Calculated properties

| Formula | Space group | System | Functional | Remark | Result | experimental value |
|---|---|---|---|---|---|---|
| Pb2ScTaO6 | P4/mmm | - | DFT-PBEsol | doubtful | hole effective mass (harmonic mean over directions) 0.487 m_e | - |
| Ga5AlP2Sb4 | C2 | - | DFT-PBEsol | - | hole effective mass (harmonic mean over directions) 0.114 m_e | - |
| C2H6Hg | P21/c, no. 14 | shear strain of +3.38% between the [001] and [010] directions | HLE17 | doubtful | hole effective mass (harmonic mean over directions) 3.168 m_e | - |
| SnGeS2Se2 | Cm | +1% biaxial strain in the (100) plane | r²SCAN+D3(BJ) | - | hole effective mass (harmonic mean over directions) 0.581 m_e; elastic strain energy 2.175 meV/atom; average in-plane stress (tensile positive) 1.565 GPa | - |
| Ba3As2S8 | P-3m1, no. 164 | - | BLYP | - | hole effective mass (harmonic mean over directions) 0.762 m_e | - |
| TcMnF6 | Fm-3m, no. 225 | ferromagnetic | TASK | doubtful | hole effective mass (harmonic mean over directions) 1.293 m_e | - |
| Zn4HgS3Se2 | I-4m2, no. 119 | - | DFT-r2SCAN | - | hole effective mass (harmonic mean over directions) 0.362 m_e | - |
| cesium lead tribromide (CsPbBr3) | P4/mbm, no. 127 | - | DFT-r2SCAN | - | hole effective mass (harmonic mean over directions) 0.244 m_e | CsPbBr3 (Pnma): hole mass 0.24 m_e (single crystal, angle-resolved photoelectron spectroscopy) |
| CaSr2BaS4 | Cmmm, no. 65 | -1% (001) biaxial strain | PBEsol+D3 | - | hole effective mass (harmonic mean over directions) 0.482 m_e; elastic strain energy 1.764 meV/atom; average in-plane stress (tensile positive) -1.104 GPa | - |
| CdK2GeSe3S | Cmm2, no. 35 | - | DFT-r2SCAN | doubtful | hole effective mass (harmonic mean over directions) 0.866 m_e | - |
| AuAgCs2Cl6 | I4/mmm, no. 139 | - | DFT-PBEsol | - | hole effective mass (harmonic mean over directions) 0.324 m_e | - |
| TlSeO2F | P21/m, no. 11 | - | DFT-r2SCAN | - | hole effective mass (harmonic mean over directions) 1.913 m_e | - |